Calculated properties

Hf$_{6}$Co$_{4}$SiGe$_{5}$ (Cm, #8) was studied in DFT-r2SCAN, where its DOS near E$_{F}$ (about ±0.4 eV) equals 0.584 states/eV per atom and its enthalpy of mixing ΔH$_{mix}$ from the Cmcm end members Hf$_{3}$Co$_{2}$Si$_{3}$ and Hf$_{3}$Co$_{2}$Ge$_{3}$ equals -10.27 meV atom⁻¹.

A (100)-oriented film of V$_{4}$N$_{3}$ (film thickness ~8 Å) was studied in DFT-r2SCAN, where its vacuum work function equals 3.4 eV.

BaCuBiAs(100) surface (P4/nmm, #129) (slab thickness = 10.9 Å) was studied in vdW-DF2, where its vacuum work function equals 4.1 eV.

Within BEEF-vdW, SrAg2TeS (Cmcm) (remark: doubtful: the cell and its end members may not have kept one structure) is found to have an enthalpy of mixing ΔH$_{mix}$ from the I4/mmm end members SrAg$_{2}$Te$_{2}$ and SrAg$_{2}$S$_{2}$ of 3.117 meV atom⁻¹.

Sb2SeTe2 (C2/m) was studied in r2SCAN+rVV10 (remark: doubtful: the gap is so narrow that the bands may be crossed or inverted), where its computed electronic band gap equals 0.1 eV. Experimentally, Sb2SeTe2 (alloy, R-3m) has a band gap of 0.42 eV (98 K, FTIR).

KZrF$_{5}$ (Immm, #71) was studied in DFT-PBEsol, where its computed electronic band gap equals 6.1 eV.

Within PET-OMAD-S (machine-learned potential), a neutral Ar interstitial defect (Ar$_{i}$) in HgGa$_{2}$Se$_{2}$Te$_{2}$ (C2, #5) (vs. pure elements, 35 atoms/cell) is found to have an E$_{form}$ of 2.1 eV.

Within DFT-r2SCAN, a neutral C interstitial defect (C$_{i}$) in Y$_{6}$Rh$_{5}$Ga (C2/m, #12) (supercell of 24 atoms) is found to have a DOS near E$_{F}$ (about ±0.4 eV) of 0.487 states/eV per atom.

Zr$_{2}$Ni$_{3}$CuGa$_{2}$ (P3m1, #156) was studied in r2SCAN+rVV10 (remark: doubtful: it includes the strain energy of another functional's geometry), where its heat of formation equals -0.6 eV atom⁻¹.

Within DFT-r2SCAN, AuCoS$_{2}$(10-10) surface (R-3m, #166) (slab thickness = 4.8 Å) (remark: doubtful) is found to have a maximum spin magnetic moment on a single atom of 1.994 Bohr magnetons.

Within DFT-HSE06, the (100) surface of SrZnOTe (Cmc21) (8.5 Å film) is found to have a mean nearest-neighbour distance of 2.232 Å, a geometric slab thickness excluding atomic radii of 6.235 Å and a minimum nearest-neighbour distance of 1.831 Å.

An isolated sheet of SnGeS$_{3}$ (P2$_{1}$/c, #14) (number of layers: 2) was studied in rVV10, where its energy of cleavage equals 0.4 J/m2.

Within mBEEF, V4Mo2MnFe (Pmm2) (remark: doubtful: it includes the strain energy of another functional's geometry) is found to have a heat of formation of -0.1 eV atom⁻¹.

A substitutional Ge impurity at the Fe site (GeFe) in Cs$_{4}$Fe$_{2}$O$_{5}$ (C2/c, #15) (1/8 substitution) was studied in DFT-PBEsol (remark: not the ground state), where its computed energy gap between occupied and unoccupied states equals 0.000 eV.

CrFe$_{2}$Rh(100) surface (I4/mmm, #139) (slab thickness = 3.6 Å) was studied in PBEsol+DMFT, where its computed electronic band gap equals 0.0 eV.

Within WC, Ti3Pd5 (P4/mmm) is found to have a DOS near E$_{F}$ (about ±0.4 eV) of 0.769 states/eV per atom.

Within DFT-r2SCAN, the (10-10) surface of Ru5Rh (R32) (8.1 Å film) is found to have a mean nearest-neighbour distance of 2.567 Å, a geometric slab thickness excluding atomic radii of 6.679 Å and a minimum nearest-neighbour distance of 2.545 Å.

A neutral vacant Ba site (VBa) (next to 8 Ba, 5 Ga and 2 Ge) in Ba$_{4}$Ga$_{3}$Ge (Pmm2, #25) (vs. pure elements, 32 atoms/cell) was studied in DFT-PBEsol, where its E$_{form}$ equals 2.0 eV.

β-RbSiH$_{3}$ was studied in DFT-PBEsol, where its heat of formation equals -0.2 eV atom⁻¹.

A neutral vacant O site (VO) in SrLa$_{2}$RuO$_{6}$ (R-3, #148) (supercell of 30 atoms) was studied in DFT-HSE06, where its greatest distance moved by any host atom equals 0.444 Å.

Within DFT-HSE06, ScPtGa (Pnma, #62) (remark: doubtful: it includes the strain energy of another functional's geometry) is found to have a heat of formation of -1.2 eV atom⁻¹.

Pd$_{5}$Ni(110) surface (P4/mmm, #123) (slab thickness = 3.8 Å) was studied in DFT-HSE06 (remark: doubtful: it includes the strain energy of another functional's geometry), where its surface formation energy equals 1.5 J/m2.

A neutral vacant Zr site (VZr) (site 3 of 3) in Hf$_{3}$Zr$_{3}$C$_{2}$N$_{4}$ (P3m1, #156) (vs. pure elements, 36 atoms/cell) was studied in PET-OMAD-S (machine-learned potential), where its E$_{form}$ equals 5.4 eV.

Ta2Mn (I4/mmm) was studied in MACE-MPA-0 (machine-learned potential) (remark: without LO-TO splitting), where its highest phonon wavenumber at q = 0 (without LO–TO splitting) equals 221 cm-1.